Calculated properties

Formula & Space group & System & experiment & Method & Result \\
\hline
antifluorite sodium selenide & - & biaxial ε_∥ = +2%, (110) plane & unstrained Na2Se (Fm-3m): volume = 26.31 Å³/atom (diffraction) & PBEsol & mean atomic volume 26.7 Å³ per atom \\
HfZrTiN3 & I4mm & - & - & PET-OMAD-S (machine-learned potential) & elastic stiffness c44 114.8 GPa; ν_VRH 0.251; longitudinal acoustic velocity (polycrystalline average) 7.012 km/s; transverse wave speed c_T in a polycrystalline solid 4.042 km/s; Θ_D (elastic) 602.1 K \\
cubic SrF2 & Fm-3m & -2.4% biaxial strain in the (001) plane & - & GW (G₀W₀@PBE) & calculated bandgap 10.22 eV \\
Mg3HgSe4 & P-43m & - & - & PET-OMat-S+D3(BJ) (machine-learned potential) & longitudinal acoustic velocity (polycrystalline average) 3.839 km/s; transverse wave speed c_T in a polycrystalline solid 1.717 km/s; Θ_D (elastic) 192.9 K \\
zinc-blende ZnSe & F-43m & +1% biaxial strain in the (111) plane & unstrained ZnSe (F-43m): electron mobility = 600 cm²/(V s) (295 K), hole mobility = 28 cm²/(V s) (298 K) & PBEsol on HSE06 bands + spin-orbit coupling & electron mobility (directional average, 300 K) 768.1 cm² V⁻¹ s⁻¹; average electron mobility in the strained plane at 300 K 774.5 cm² V⁻¹ s⁻¹; out-of-plane electron mobility at 300 K under in-plane strain 755.5 cm² V⁻¹ s⁻¹; orientation-averaged mobility of holes at 300 K 87.38 cm² V⁻¹ s⁻¹; 300 K average hole mobility in the plane of the applied strain 57.05 cm² V⁻¹ s⁻¹; p-type carrier mobility at 300 K, perpendicular to the plane of applied strain 148.0 cm² V⁻¹ s⁻¹ \\
TiSi2C3 & P3m1 & - & - & mBJ & hole eff. mass (directional harmonic avg.) 0.825 m_0 \\
B3PN2 & Imm2 & - & - & PBEsol & N–neighbour distance averaged over the 4 closest atoms 1.631 Å \\
zinc-blende BP & F-43m & at 10 GPa & BP (F-43m) at ambient pressure: volume = 11.77 Å³/atom (diffraction) & PBE & mean atomic volume 11.1 Å³ per atom \\
Al2BAs3 & P3m1 & sheared by +3.6% between the [1-100] and [0001] axes & - & GW (G₀W₀@PBE) & calculated smallest valence-to-conduction band gap at the same k-point 1.019 eV \\
NbZr3N4 & P-6m2 & - & - & r2SCAN & mean atomic volume 11.7 Å³ per atom \\
rhombohedral aluminum carbide & R-3m & - & - & LDA (VWN) & calculated smallest valence-to-conduction band gap at the same k-point 2.012 eV \\
Ba2SO & P4/mmm & - & - & PBEsol & Hill-averaged shear modulus G_H 30.34 GPa; Hill Young's modulus E_H 76.81 GPa; max. Γ phonon freq. (computed cell) 223.5 cm⁻¹; ν_VRH 0.266; longitudinal acoustic velocity (polycrystalline average) 4.375 km/s; transverse wave speed c_T in a polycrystalline solid 2.471 km/s \\